Simulation summary

Bi₄TeSO₁₂ (C222) was studied in r2SCAN, where its cell volume per atom equals 14.0 A^3/atom.
Within r2SCAN+SOC, LaTaO4 (Cmc21) (+3% biaxial strain in the (100) plane) is found to have a cell volume per atom of 14.3 A^3/atom. In experiments on unstrained LaTaO4 (Cmc21), the volume is 13.63 Å³/atom (diffraction).
Within rVV10, Ti₂MoNi (P4/mmm) is found to have a cell volume per atom of 15.0 A^3/atom.
NbTa5C6 (P-3m1) was studied in r2SCAN, where its cell volume per atom equals 11.1 A^3/atom.
Within TM, Ba₂CaSeO₆ (Fm3̄m) is found to have a cell volume per atom of 13.8 A^3/atom.
Within PBEsol, Cs2Al2P2S (C2/m) (-1% biaxial strain in the (001) plane) is found to have a cell volume per atom of 26.8 A^3/atom.
Within HSE06, CuAlW2O8 (C2/c) is found to have a cell volume per atom of 10.6 A^3/atom.
Within HSE06, Gd3ScO (Pm-3m) (at 1.5 GPa) (remark: not the ground state) is found to have a cell volume per atom of 24.2 A^3/atom.
La₂YO₃ (P3̄m1) (biaxial ε∥ = +2.4%, (0001) plane) was studied in MACE-MPA-0 (machine-learned potential), where its cell volume per atom equals 16.2 A^3/atom.
SiP (R3̄m) (biaxial ε∥ = -2%, (0001) plane) was studied in r2SCAN+D3(BJ), where its cell volume per atom equals 19.6 A^3/atom. When unstrained SiP (Cmc21) is measured, the volume is 20.64 Å³/atom (293 K, diffraction).
Zn5S3Se2 (I-4m2) was studied in PET-OMat-S (machine-learned potential), where its cell volume per atom equals 21.5 A^3/atom.
HfTe₂ (I4/mmm) was studied in r2SCAN+rVV10, where its cell volume per atom equals 25.7 A^3/atom.
PdCu₂Sn₂ (P6̄m2) was studied in PET-MAD-S 1.6 (machine-learned potential), where its cell volume per atom equals 18.0 A^3/atom.
Sc₂Co₃Pt (R3̄m) was studied in HSE06, where its cell volume per atom equals 15.3 A^3/atom.
Within HSE06, Cr3WSb8 (P422) (-3.6% biaxial strain in the (110) plane) is found to have a cell volume per atom of 20.9 A^3/atom.
Within r2SCAN+rVV10, RhSn₂ (Fm3̄m) (biaxial ε∥ = +1%, (001) plane) is found to have a cell volume per atom of 21.3 A^3/atom. In experiments on unstrained RhSn2 (I4/mcm), the volume is 19.37 Å³/atom (diffraction).
Within PBEsol, β-Sn (I41/amd) (+2% biaxial strain in the (110) plane) is found to have a cell volume per atom of 27.5 A^3/atom. Measurements on unstrained Sn (I41/amd) find a volume of 27.06 Å³/atom (298 K, diffraction).
Within r2SCAN+D3(BJ), GaBNP (P3m1) is found to have a cell volume per atom of 11.8 A^3/atom.
Ga₂NSb (Pmc2₁) (under 8 GPa) was studied in SOGGA, where its cell volume per atom equals 17.0 A^3/atom.
Within LDA, ordered Al₀.₅Ga₀.₅N (R3̄m) is found to have a cell volume per atom of 8.7 A^3/atom.
Within HSE06+D3(BJ), ScInS₃ (Cmc2₁) is found to have a cell volume per atom of 22.3 A^3/atom.
Within LDA, Hf2V2CN3 (Cmmm) is found to have a cell volume per atom of 10.1 A^3/atom.
Within PBEsol, ZrMoN (P4/nmm) (under 4 GPa) is found to have a cell volume per atom of 13.0 A^3/atom.
Within PBEsol, ScAuZnIn (F4̄3m) is found to have a cell volume per atom of 18.1 A^3/atom.
Sn₂ZnN (P6₃/mmc) was studied in PBEsol, where its cell volume per atom equals 17.7 A^3/atom.
TiSi3C4 (R3m) (at 16 GPa) was studied in r2SCAN, where its cell volume per atom equals 10.3 A^3/atom.
Within r2SCAN, tetragonal Pt₂Si is found to have a cell volume per atom of 15.4 A^3/atom. In the lab, Pt2Si (I4/mmm) shows a volume of 15.49 Å³/atom (diffraction).
Within HSE06+D3(BJ), Hf₂TiS₆ (R3̄) is found to have a cell volume per atom of 19.9 A^3/atom.
Within vdW-DF2, Sr₄ZnCdAs₄ (Cm) is found to have a cell volume per atom of 30.8 A^3/atom.
Ba₂MgCd₃Sb₄ (C222) was studied in PBEsol, where its cell volume per atom equals 29.6 A^3/atom.
Within MS2, Ni₃Cu (P4/mmm) is found to have a cell volume per atom of 10.5 A^3/atom.
Within CHGNet 0.3.0 (machine-learned potential), Mn2CoIn (F-43m) (-1% biaxial strain in the (111) plane) (remark: not the ground state) is found to have a cell volume per atom of 14.2 A^3/atom.